DFT results

lanthanum aluminate (I4/mcm), neutral missing aluminum atom (v_{Al}), supercell of 40 atoms by RPBE => theoretical widest gap near the Fermi level 3.580 eV, theoretical gap between filled and empty levels 0.000 eV [lab value: undoped LaAlO3 (R-3c): band gap = 5.6 eV (single crystal, optical measurement)]
Pb2ZrTiO6 (P4mm) by PBE => theoretical widest gap near the Fermi level 1.871 eV, theoretical gap between filled and empty levels 1.871 eV